DFT (PBEsol) predicts that NbHf3N4 (space group Pmmm) has an energy of formation of -1.71 eV/atom. DFT-LDA gives HfLi2Na2O4 (space group C2/m) an energy of formation of -2.71 eV/atom. WC predicts that ScAlIn (space group F-43m) has an energy of formation of -0.16 eV/atom. PET-MAD-S 1.6 (machine-learned potential) predicts that Zn3PbS3Te (space group P3m1) has an energy of formation of -0.69 eV/atom. rev-vdW-DF2 gives Ti2ZrHfGe2Si6 (space group C2) (remark: doubtful: it includes the strain energy of another functional's geometry) an energy of formation of -0.50 eV/atom. N12 gives AuLa2Si (space group Amm2) an energy of formation of -0.74 eV/atom. MACE-MPA-0+D3(BJ) (machine-learned potential) predicts that ThLiNSe (space group R-3m) has an energy of formation of -1.78 eV/atom. DFT (PBEsol) gives InLiNa4O4 (space group C2) an energy of formation of -1.38 eV/atom. DFT (PBEsol) gives In4BAs5 (space group R3m) an energy of formation of 0.05 eV/atom. rMS-RPBEl gives Ni3Ba2 (space group P-3m1) an energy of formation of -0.01 eV/atom. PET-OMat-S (machine-learned potential) gives L12 Au3Pd (space group Pm-3m) an energy of formation of -0.10 eV/atom. Experiment gives Au3Pd (alloy, Fm-3m) a formation enthalpy of -32 kJ/mol (298 K, direct reaction calorimetry). MACE-MPA-0+D3(BJ) (machine-learned potential) predicts that BiAgBaSeS2 (space group Pm) has an energy of formation of -0.96 eV/atom.